Formula, Symmetry, Functional, Result, experiment
LaPd2Sb2, "P4/nmm, no. 129", PBEsol, cell parameter a 4.627 angstrom; c 10.40 angstrom; ρ 8.877 g/cm^3; mean nearest-neighbour (NN) spacing 2.779 angstrom; minimum nearest-neighbour distance 2.578 angstrom, "a = 4.568, c = 10.266 Å (polycrystal)"
ilmenite MgTiO3, -, PBEsol, cell parameter a 5.050 angstrom; c 13.85 angstrom; ρ 3.913 g/cm^3; mean nearest-neighbour (NN) spacing 1.901 angstrom; mean bond length at the Mg site for 6-fold coordination 2.098 angstrom, "a = 5.054, c = 13.898 Å (geikielite, ilmenite type, 299 K, X-ray diffraction), density = 4 g/cm³"